Within HSE06@PBE, GaAlAsSb in P3m1 ((0001)-plane biaxial strain: +2%) is found to have a calculated band gap of 0.67 eV.
IrCo4 in I4/mmm was studied in PBEsol, where its formation energy equals 0.07 eV/atom.
In3GaSbBi3 in Pmm2 (+1% uniaxial strain along [100], other dimensions held) was studied in vdW-DF-C09 (remark: doubtful), where its density of states within about 0.2 eV of the Fermi level equals 0.325 states/eV per atom.
Within HSEsol, InGaO3 in R32 is found to have a calculated smallest direct gap of 3.044 eV. As measured, InGaO3 (β-Ga2O3 type, C2/m) has a band gap of 3.3 eV (approximate).
PbTiO2Se in P4/mmm was studied in LDA, where its volume equals 15.7 Å³/atom.
Within PBEsol, pseudocubic CdIn2Se4 (under +4.5% shear between [110] and [001]) is found to have a mean distance to the nearest neighbour of 2.608 Å, a shortest distance from Cd to its first shell of neighbours of 2.630 Å and a longest distance from Cd to its first shell of neighbours of 2.651 Å.
Within r²SCAN, Ni5AuSn2 in Amm2 is found to have a density of states within about 0.2 eV of the Fermi level of 0.576 states/eV per atom.
Ga3P2As in I-4m2 was studied in LDA, where its shear modulus (Hill average) equals 52.24 GPa, its Young's modulus (Hill average) equals 130.0 GPa, its elastic constant C11 equals 164.0 GPa, its elastic constant C12 equals 30.00 GPa and its elastic constant C13 equals 60.37 GPa.
Within PBEsol, rhombohedral Bi in R-3m (under uniaxial strain of -1.5% in the [1-100] direction) is found to have an energy relative to the unstrained cell of 1.387 meV/atom and a uniaxial stress, positive in tension of -0.799 GPa.
NiVNb2O8 in Cm was studied in r²SCAN, where its largest spin moment on one atom equals 1.660 μB.
Fe6PtAg in P4/mmm was studied in r²SCAN, where its density of states within about 0.2 eV of the Fermi level equals 0.958 states/eV per atom, its spin polarisation near the Fermi level equals -73.22 % and its largest spin moment on one atom equals 2.965 μB.
Within optB88-vdW, Sr2NBr in R-3m is found to have a calculated band gap of 1.99 eV.
NaLiSi2 in Imm2 (at 1.5 GPa) was studied in PBE, where its volume equals 24.2 Å³/atom.
Within LDA, TaNbAsP in Imm2 (-3.6% biaxial strain in the (010) plane, other dimensions held) is found to have a density of states within about 0.2 eV of the Fermi level of 0.150 states/eV per atom and a mean Fermi velocity of 3.830 10⁵ m/s.
Pb2TiSnO6 in P4/mmm (at 8 gigapascals) was studied in PBEsol, where its calculated smallest direct gap equals 2.405 eV.
BaGa2H2 in P-3m1 was studied in LAK (remark: doubtful: it includes the strain energy of another functional's geometry), where its formation energy equals -0.54 eV/atom.
Within rev-vdW-DF2, BSb in P63/mmc is found to have a volume of 23.2 Å³/atom.
α-SnSe (under +1.2% shear between [001] and [100]) was studied in GW (G0W0@PBE), where its calculated smallest direct gap equals 1.137 eV. Experimentally, unstrained SnSe (orthorhombic layered Pmcn, Pnma) has a smallest direct gap of 1.05 eV (300 K, polarised white-light reflection/transmission).
Co3Fe2Ni5 in P4/mmm was studied in SevenNet-0 (machine-learned potential), where its formation energy equals 0.07 eV/atom.
Within PBEsol, Cs3Ti2CrF12 in Amm2 is found to have a calculated band gap of 0.00 eV.
Within GW (G0W0@PBE), InAlN2 in P3m1 is found to have a calculated band gap of 1.50 eV. In experiments on Al0.5In0.5N (alloy, wurtzite, P63mc), the optical gap is 2.56 eV (film, sputtered on sapphire, degenerate n-type 10^20-10^21 cm-3, Burstein-Moss shifted).
Within LDA, Sn3Si4C3Ge4 in R3m is found to have a density of states within about 0.4 eV of the Fermi level of 0.280 states/eV per atom.
Within SevenNet-l3i5 (machine-learned potential), Ca2In2O5 in Ima2 is found to have a volume of 14.7 Å³/atom.
Within PBEsol, CsLaMoO5 in P4/nmm is found to have a calculated smallest direct gap of 3.157 eV.
TaN in P-62m (+3% biaxial strain in the (0001) plane) was studied in PBEsol, where its volume equals 11.7 Å³/atom. Experimentally, unstrained TaN (P-62m) has a volume of 11.34 Å³/atom (diffraction).
In4Se3S in P3m1 ((0001)-plane biaxial strain: -1%) was studied in HSE06, where its calculated band gap equals 1.37 eV.
Within vdW-DF-cx, MoPO5 in P4/n is found to have a hole mass (harmonic mean over directions) of 4.472 m_e and a largest spin moment on one atom of 0.779 μB.
Within r²SCAN, TiIrBr6 in C2/c (remark: doubtful: it includes the strain energy of another functional's geometry) is found to have an energy relative to the C2 order of -10.05 meV/atom.
MgCdZnO3 in P21 ((001)-plane biaxial strain: +1.5%) was studied in vdW-DF-C09, where its hole mass (harmonic mean over directions) equals 0.697 m_e.
ZrMoN2 in P-6m2 was studied in PBE, where its volume equals 11.0 Å³/atom.
Within PW91, GaAlBP3 in C2221 (+4.5% shear strain between [010] and [001]) is found to have a hole mass (harmonic mean over directions) of 0.359 m_e.
Within Tersoff (force field), Ge5Si9 in R3m ((10-10)-plane biaxial strain: +3%) is found to have an energy relative to the unstrained cell of 20.74 meV/atom and a mean in-plane stress, positive in tension of 5.083 GPa.